Calculated properties

| Formula | Symmetry | Method | Calculated band gap [eV] | lab value |
|---|---|---|---|---|
| triclinic Mg2AsI6Br | P-1 | HSE | 3.31 | - |
| tetragonal Zn3HgSi4As8 | P-4 | r²SCANh | 1.81 | - |
| trigonal gadolinium gold oxide GdAu3O6 | P31m | HSE | 3.22 | - |
| hexagonal ordered InSe0.75S0.25 | P63mc | DD-r²SCANH with spin-orbit coupling | 1.59 | - |
| orthorhombic Ga5As5H5IBr4 | Pmn21 | r²SCAN+rVV10 | 2.26 | - |
| rhombohedral SbAsTe3 | R3m | HSE | 0.48 | - |
| rhombohedral lutetium boride LuB | R-3m | r²SCAN+rVV10 | 0.00 | - |
| monoclinic gallium niobium oxide Ga4NbO8 | C2/m | HSE | 1.47 | - |
| Li2AlNb2VO10 | I4/m | r²SCAN | 2.05 | - |
| triclinic CsCN3 | P-1 | HSE | 4.63 | - |
| triclinic potassium sodium aluminum arsenide KNa5AlAs3 | P-1 | r²SCAN | 1.21 | - |
| rhombohedral lanthanum scandium oxide LaScO3 | R3c | r²SCAN | 4.68 | LaScO3 (Pnma): band gap 6.0 eV (onset of optical conductivity) |